Calculations on hexagonal GeSb$_4$Te$_7$ (+2% biaxial strain parallel to (0001), zero out-of-plane strain) with DFT (r2SCAN) yield a computed direct band gap of 0.263 eV.
Calculations on a free-standing 2D crystal of WSSe (-2.4% equibiaxial in-plane strain) with HSE06@PBE yield a computed direct band gap of 2.805 eV.
Calculations on Sn$_2$AuSb$_2$ in Aea2 (under biaxial strain of +1% in the (001) plane) with SevenNet-0 (machine-learned potential) yield a strain energy of 0.603 meV per atom and a mean in-plane stress (negative in compression) of 0.353 GPa.
With PET-MAD-S 1.6 (machine-learned potential), we obtain for ZrTaC2 in P4/mmm (+1.6% biaxial strain in the (001) plane, other dimensions held) a strain energy of 11.31 meV per atom and a mean in-plane stress (negative in compression) of 9.040 GPa.
Calculations on beta-cristobalite SiO2 in I-42d (+1% biaxial strain in the (001) plane, other dimensions held) with GW (G₀W₀@PBE) yield a computed direct band gap of 8.781 eV. In experiments on unstrained SiO2 (P42/mnm), the optical gap is 8.75 eV (single crystal, 290 K, optical absorption threshold).
Calculations on CaAl2Si2-type BaCd2As2 in P-3m1 with DFT (PBE) yield a computed bandgap energy of 0.33 eV. Experiment gives it a band gap of 0.73 eV (powder, photoluminescence).
With PBE+D3(BJ), we obtain for CuC$_5$As$_3$H$_4$S in P2$_1$ (at 4 gigapascals) a near-Fermi-level density of states (DOS, window half-width ≈ 0.4 eV) of 0.156 states/eV per atom.
With revPBE, we obtain for InBSb$_2$ in R3m a near-Fermi-level density of states (DOS, window half-width ≈ 0.2 eV) of 0.207 states/eV per atom and a mean Fermi speed of 4.498 10⁵ m/s.